Computed values

According to DFT (PBEsol), CuCoP2O7 in C2 has an atomic volume of 10.6 Å³ per atom. When CuCoP2O7 (P1) is measured, the volume is 10.79 Å³/atom (293 K, diffraction).
According to r2SCAN meta-GGA, Hf8Ru3Ni in P4/mmm has a bulk modulus B of 151 GPa.
At the r2SCAN meta-GGA level, tetragonal WV8 in I4/mmm shows an atomic volume of 13.5 Å³ per atom.
According to r²SCAN+D3(BJ), trigonal InSbSSe2 in P3m1 (+0.5% [11-20] uniaxial strain) has a calculated lowest direct band-gap energy E_dir of 0.682 eV.
According to MACE-MPA-0 (machine-learned potential), Mg3La4Sn in R-3m (remark: without LO-TO splitting) has a highest Γ-point phonon frequency of 187 cm^-1.
According to rVV10, trigonal TiPt4SSe9 in P3m1 (remark: without LO-TO splitting) has a highest Γ-point phonon frequency of 278 cm^-1.
According to r2SCAN meta-GGA, Ni3AgSb2Bi in Cm (-1.5% uniaxial strain along [001]) has a calculated band gap of 0.00 eV.
At the SOGGA level, monoclinic GaAlBi2ScN5 in Cm shows an atomic volume of 14.5 Å³ per atom.
At the HSE06 hybrid DFT level, orthorhombic AlCu3Ta in Cmcm shows a ΔE_f of -0.02 eV atom⁻¹.
According to HSE06 hybrid DFT, rhombohedral B5PAs3Sb in R3m has a calculated lowest direct band-gap energy E_dir of 2.278 eV.
At the DFT (PBEsol) level, tetragonal Ni6SiGe in P4/mmm (ordered, space group P4/mmm, 67% unlike pairs) shows an atomic volume of 10.7 Å³ per atom.
At the DFT (PBEsol) level, tetragonal InAu in P4/mmm shows a lattice parameter a of 3.260 Å, a c of 3.749 Å, a mass density of 13.00 g/cm³ and a mean NN distance of 2.971 Å.
At the r2SCAN meta-GGA level, tetragonal Ga5IrFe4 in P4/mmm shows a net magnetic moment μ of 0.77 μB per atom.
At the r2SCAN meta-GGA level, orthorhombic NiRb2BrCl2I in Amm2 (cell parameters taken from Rb2PdBrCl2I) (remark: doubtful) shows a reciprocal of the direction-averaged inverse hole effective mass of 7.569 m₀.
At the r2SCAN meta-GGA level, monoclinic lead magnesium tungstate in P21/c shows a ΔE_f of -2.13 eV atom⁻¹.
At the r2SCAN meta-GGA level, ZrTiVN3 in P-3m1 (P-3m1 order with 0% unlike pairs) shows a near-Fermi-level density of states (DOS, window half-width ≈ 0.4 eV) of 0.570 states/eV per atom and an energy relative to the ordered P3m1 structure of 7.430 meV atom⁻¹.
At the DFT-LDA level, triclinic CH7In3O in P-1 shows a reciprocal of the direction-averaged inverse hole effective mass of 1.171 m₀.
At the r2SCAN meta-GGA level, Ba2PbSi2O7 in I4/mmm (at 10 GPa) shows a CBM effective mass of 1.18 m₀.
At the rVV10 level, monoclinic C18H8N4Te2 in C2/m ((001) biaxial strain, ε = -1%) shows an atomic volume of 10.8 Å³ per atom.
According to MS-PBEl, orthorhombic Ir5Cr in Cmmm (magnetic ordering: UUD) has a net magnetic moment μ of 0.09 μB per atom.
At the HSE06 hybrid DFT level, HfTiAsSb in P63mc shows an atomic volume of 21.0 Å³ per atom.
At the DFT (PBEsol) level, Cd3Mg2S4Se in Imm2 shows a CBM effective mass of 0.29 m₀.
At the HSE06 hybrid DFT level, rhombohedral ZrBaN2 in R-3m shows an atomic volume of 15.7 Å³ per atom.
At the r2SCAN meta-GGA level, Sr2CrTaO6 in P4/mbm (remark: not the ground state) shows a calculated band gap of 0.39 eV.
At the DFT (PBEsol) level, orthorhombic Zn5CoSc6 in Immm shows a near-Fermi-level density of states (DOS, window half-width ≈ 0.4 eV) of 0.713 states/eV per atom.
According to optB88-vdW, SnNi3 in I4/mmm (remark: doubtful: it includes the strain energy of another functional's geometry) has a ΔE_f of -0.13 eV atom⁻¹. When SnNi3 (LT, P63/mmc) is measured, the formation enthalpy is -0.243 eV/atom (298 K).
According to r2SCAN meta-GGA, orthorhombic FeSr2O3H in Immm has a ΔE_f of -2.12 eV atom⁻¹.
At the MACE-MPA-0 (machine-learned potential) level, Zr6SnPb in Pm-3 shows a G_VRH of 41.30 GPa, a Hill Young's modulus E_H of 107.3 GPa, a second-order elastic constant C11 of 163.2 GPa, a second-order elastic constant C12 of 51.76 GPa, a second-order elastic constant C44 of 33.74 GPa and an isotropic Poisson ratio (VRH) of 0.299.
At the PET-MAD-S 1.6 (machine-learned potential) level, tetragonal InCu2Y2 in P4/mbm shows an atomic volume of 21.3 Å³ per atom.
At the SevenNet-0 (machine-learned potential) level, Ta4V5 in P-3m1 shows a lowest optical phonon frequency at Γ (imaginary shown as negative) of 66.94 cm^-1.
At the DFT (PBEsol) level, Co2NiCu in P21/m (-1.5% uniaxial strain along [100]) shows a net magnetic moment μ of 0.93 μB per atom.
According to PBEsol+DMFT, tetragonal Cu3RhSc4 in P4/mmm has a largest paramagnetic-state d-shell local moment at long times of 0.061 μ_B, an instantaneous d-shell moment (maximum over sites) of 1.179 μ_B and a quasiparticle mass enhancement factor m*/m_b of 1.017.